Computed values

PET-OMAD-S (machine-learned potential) predicts that tetragonal BaMg₄Ga₂Al (space group P4/mmm, No. 123) has a lowest optical phonon frequency at Γ (imaginary shown as negative) of 72.82 cm-1. SOGGA11 gives trigonal ordered MoS₀.₅Se₁.₅ (space group P3̄m1, No. 164) (with the lattice vectors of Ti₂SSe₃) a DOS near E_F (about ±0.4 eV) of 0.671 states/eV per atom. r2SCAN+SOC gives La3YSc2Se3S3 (space group Cm) a DOS near E_F (about ±0.4 eV) of 0.472 states/eV per atom. PET-OMat-S (machine-learned potential) predicts that cubic CsNa₂Sb (space group Fm3̄m, No. 225) has a lowest optical phonon frequency at Γ (imaginary shown as negative) of 56.75 cm-1. CHGNet 0.3.0 (machine-learned potential) predicts that LiGaSeS (space group I212121) (+1.5% biaxial strain in the (001) plane) has a lowest optical phonon frequency at Γ (imaginary shown as negative) of 46.93 cm-1. evGW0@r2SCAN gives tetragonal Sr₂CuInO₃S (space group P4/nmm, No. 129) a calculated band-gap energy of 1.92 eV. Experiment gives it a band gap of 2.29 eV (powder, diffuse reflectance). HSE06 hybrid DFT predicts that Mg2NiO3 (space group Immm) (-1.5% uniaxial strain along [100]) has a maximum first-shell bond length around magnesium of 2.103 Å and an average strain perpendicular to the loading direction of 0.323 %. r2SCAN meta-GGA gives monoclinic InGa₂PAs₂ (space group Cm, No. 8) an effective mass of electrons of 0.06 mₑ. HSE06 hybrid DFT gives rhombohedral magnesium germanium nitride (space group R3̄m, No. 166) a calculated E_g^dir of 1.946 eV and a harmonic mean of the directional hole effective masses of 0.937 mₑ. In the lab, MgGeN2 (Pna21) shows a band gap of 4.28 eV (film, optical transmittance). HISS gives cubic ordered Ba₀.₂₅Sr₀.₇₅O (space group Pm3̄m, No. 221) ((001) biaxial strain, ε_∥ = +2%, ε_⊥ = 0) (remark: without LO-TO splitting) a highest-frequency Γ mode without LO–TO splitting of 318 cm-1. PET-OMat-S (machine-learned potential) gives YSc2InN4 (space group Pmmm) a ΔE_f of -1.30 eV atom⁻¹. DFT (PBEsol) predicts that monoclinic AgInGa₄Te₂S₂Se₄ (space group P2, No. 3) has a ΔE_f of -0.45 eV atom⁻¹. PET-OMat-S (machine-learned potential) predicts that tetragonal Zr₂WIn (space group P4/mmm, No. 123) (remark: without LO-TO splitting) has a highest-frequency Γ mode without LO–TO splitting of 214 cm-1. DFT (PBEsol) predicts that tetragonal BaLaCuO₄ (space group I4mm, No. 107) (biaxially strained by +2% in the (001) plane) has a mean atomic volume of 13.9 A^3/atom. r2SCAN+D3(BJ)-ATM gives RbLiZrF6 (space group P312) (on the lattice of CsLiZrF6) a static relative permittivity of 6.8. r2SCAN meta-GGA predicts that TiV2Mn3 (space group P4/mmm) (remark: doubtful) has a net spin moment of 0.25 μB/atom. PET-OMAD-S (machine-learned potential) predicts that chalcopyrite cadmium germanium arsenide (space group I4̄2d, No. 122) has a lowest optical phonon frequency at Γ (imaginary shown as negative) of 38.27 cm-1. HISS predicts that cubic SnRuGe (space group F4̄3m, No. 216) has a calculated band-gap energy of 0.00 eV. PBEsol on HSE06 bands+SOC gives trigonal NaRhSe₂ (space group P3̄m1, No. 164) a μ_n (directional avg., T = 300 K) of 364.7 cm² V⁻¹ s⁻¹, a μ_e in the basal plane at 300 K of 432.0 cm² V⁻¹ s⁻¹ and an electron mobility parallel to c at 300 K of 230.0 cm² V⁻¹ s⁻¹. HSE06 hybrid DFT gives tetragonal GaMoO₄F (space group P4/nmm, No. 129) (at a pressure of 12 GPa) (remark: without LO-TO splitting) a highest-frequency Γ mode without LO–TO splitting of 1080 cm-1. BLYP gives monoclinic CsGaS₂ (space group C2, No. 5) (remark: doubtful: it includes the strain energy of another functional's geometry) a ΔE_f of -1.07 eV atom⁻¹. MACE-MPA-0 (machine-learned potential) gives MgPd2Cu (space group Fm-3m) (remark: without LO-TO splitting) a highest-frequency Γ mode without LO–TO splitting of 266 cm-1. vdW-DF2 predicts that triclinic LiCuInAlTe₃S (space group P1, No. 1) has an effective mass of electrons of 0.14 mₑ. PET-OMat-S (machine-learned potential) gives SiC (space group Imm2) (+0.8% biaxial strain in the (100) plane) a direction-averaged lattice contribution to the thermal conductivity at 300 K of 207.6 W/mK and an average lattice thermal conductivity of the isotopically pure crystal at 300 K of 224.5 W/mK. Experiment gives unstrained SiC (phase not stated) a thermal conductivity of 4.9 W/(cm K) (300 K). r2SCAN meta-GGA gives orthorhombic HfTi₂N₂ (space group Immm, No. 71) a calculated band-gap energy of 0.00 eV. PET-OMat-S (machine-learned potential) gives tetragonal ScAl₄P₅ (space group I4̄, No. 82) a mean atomic volume of 22.0 A^3/atom. DFT (PBEsol) gives orthorhombic ordered FrRb₃Te₁.₅Se₀.₅ (space group Fmm2, No. 42) a calculated band-gap energy of 1.55 eV. DFT (PBEsol) gives monoclinic ordered In₀.₂Ga₀.₈P₀.₂As₀.₈ (space group Cm, No. 8) a ΔE_f of -0.29 eV atom⁻¹. r2SCAN meta-GGA gives monoclinic PbMg₄Te₂Se₃ (space group Cm, No. 8) a mean atomic volume of 31.1 A^3/atom. r2SCAN0 gives SiO2 (space group Pnma) a calculated band-gap energy of 8.57 eV. Experimentally, SiO2 (P3221) has an optical gap of 8.5 eV (the onset of absorption, not the exciton's peak, at 80 K, by optical absorption, on a single crystal). r2SCAN meta-GGA gives RhPS (space group P213) a mean atomic volume of 15.1 A^3/atom. HSE06 hybrid DFT gives LiCu3SSe (space group P3m1) a calculated E_g^dir of 2.098 eV and a harmonic mean of the directional hole effective masses of 0.644 mₑ.